Task: estimate the PET-OMat-S (machine-learned potential) result for orthorhombic HfW₃C₂N₂ in #25.
Answer: lowest q = 0 optical phonon frequency ν_opt (minus sign if imaginary) -129.7 cm⁻¹

Q: What does Stillinger-Weber (force field) give for orthorhombic Cd₄ZnS₅ in #44?
A: The lowest q = 0 optical phonon frequency ν_opt (minus sign if imaginary) is 74.94 cm⁻¹.

Task: estimate the DFT (PBEsol) result for rhombohedral AgCrS₂ in #160 ((0001) biaxial strain, ε = -1%).
Answer: lowest q = 0 optical phonon frequency ν_opt (minus sign if imaginary) 43.09 cm⁻¹

Task: estimate the MACE-MPA-0+D3(BJ) (machine-learned potential) result for monoclinic MgCd₂BeTe₄ in #8.
Answer: lowest q = 0 optical phonon frequency ν_opt (minus sign if imaginary) 24.22 cm⁻¹

Q: What does MACE-MPA-0 (machine-learned potential) give for trigonal IrCo₂Si₆ in #164?
A: The lowest q = 0 optical phonon frequency ν_opt (minus sign if imaginary) is 71.95 cm⁻¹.

Q: What does r2SCAN meta-GGA give for trigonal MgZnO₂ in #164 (uniaxial strain ∥ [112̄0]: +2.4%, transverse dimensions constant)?
A: The lowest q = 0 optical phonon frequency ν_opt (minus sign if imaginary) is 78.11 cm⁻¹.

Q: What does MACE-MPA-0 (machine-learned potential) give for tetragonal Ga₅PAs₄ in #119?
A: The lowest q = 0 optical phonon frequency ν_opt (minus sign if imaginary) is 61.06 cm⁻¹.

Task: estimate the PBE+D3(BJ)-ATM result for rock-salt TiN (ε_[001] = +1%, uniaxial).
Answer: lowest q = 0 optical phonon frequency ν_opt (minus sign if imaginary) 501.3 cm⁻¹

Task: estimate the EAM (force field) result for L12 Au₃Cu ((001) biaxial strain, ε = +1%).
Answer: lowest q = 0 optical phonon frequency ν_opt (minus sign if imaginary) 79.91 cm⁻¹

Q: What does DFT (PBEsol) give for a two-dimensional structure of SnS?
A: The lowest q = 0 optical phonon frequency ν_opt (minus sign if imaginary) is 45.14 cm⁻¹.

Task: estimate the PBE+D3(BJ) result for 1T-HfSe2 in P-3m1 (+1% biaxial strain in the (0001) plane).
Answer: lowest q = 0 optical phonon frequency ν_opt (minus sign if imaginary) 99.33 cm⁻¹

Task: estimate the DFT (PBEsol) result for rhombohedral LiHF₂ in #166.
Answer: lowest q = 0 optical phonon frequency ν_opt (minus sign if imaginary) 158.9 cm⁻¹ and average high-frequency dielectric constant 1.941

Q: What does PET-OMat-S (machine-learned potential) give for cubic Ga₄PN₃ in #215?
A: The lowest q = 0 optical phonon frequency ν_opt (minus sign if imaginary) is 149.6 cm⁻¹.

Task: estimate the SevenNet-0+D3(BJ) (machine-learned potential) result for cubic Zn₂HfO₄ in #227.
Answer: lowest q = 0 optical phonon frequency ν_opt (minus sign if imaginary) 104.8 cm⁻¹

Q: What does PET-MAD-S 1.6 (machine-learned potential) give for rhombohedral InTiCN in #160?
A: The lowest q = 0 optical phonon frequency ν_opt (minus sign if imaginary) is -82.21 cm⁻¹.

Q: What does MACE-MPA-0+D3(BJ) (machine-learned potential) give for trigonal AlCu₂InO₄ in #164 (-2.4% biaxial (0001) strain at constant perpendicular cell length)?
A: The lowest q = 0 optical phonon frequency ν_opt (minus sign if imaginary) is 47.63 cm⁻¹.

Q: What does DFT (PBEsol) give for cubic perovskite CsSrF₃ (remark: doubtful)?
A: The lowest q = 0 optical phonon frequency ν_opt (minus sign if imaginary) is -79.73 cm⁻¹.

Task: estimate the SevenNet-0 (machine-learned potential) result for rhombohedral IrRhCo₂ in #166.
Answer: lowest q = 0 optical phonon frequency ν_opt (minus sign if imaginary) 58.42 cm⁻¹

Task: estimate the DFT (PBEsol) result for orthorhombic LuTaO₄ in #31.
Answer: lowest q = 0 optical phonon frequency ν_opt (minus sign if imaginary) 17.85 cm⁻¹

Q: What does DFT (PBE) give for BaTiO3 in Amm2 (-3% biaxial strain in the (010) plane)?
A: The lowest q = 0 optical phonon frequency ν_opt (minus sign if imaginary) is 150.7 cm⁻¹, the average high-frequency dielectric constant is 5.774 and the orientationally averaged refractive index in the long-wavelength limit is 2.403.
In experiments on unstrained BaTiO3 (orthorhombic, Amm2), the refractive index is 2.395 (at 589 nm, least principal value). In experiments on unstrained BaTiO3 (tetragonal perovskite, P4mm), the electronic permittivity is 5.3 (single crystal, ellipsometry).

Q: What does DFT (PBE) give for trigonal Zn₂SeTe in #156?
A: The lowest q = 0 optical phonon frequency ν_opt (minus sign if imaginary) is 37.99 cm⁻¹.

Q: What does SevenNet-0 (machine-learned potential) give for trigonal HfSiC₂ in #156?
A: The lowest q = 0 optical phonon frequency ν_opt (minus sign if imaginary) is 49.55 cm⁻¹.

Task: estimate the DFT (PBEsol) result for Ba2BiTaO6 in R-3 (+1.6% biaxial strain in the (0001) plane).
Answer: lowest q = 0 optical phonon frequency ν_opt (minus sign if imaginary) 59.03 cm⁻¹

Q: What does DFT (PBEsol) give for tetragonal ReMoO₆ in #99 (remark: doubtful)?
A: The lowest q = 0 optical phonon frequency ν_opt (minus sign if imaginary) is 53.29 cm⁻¹.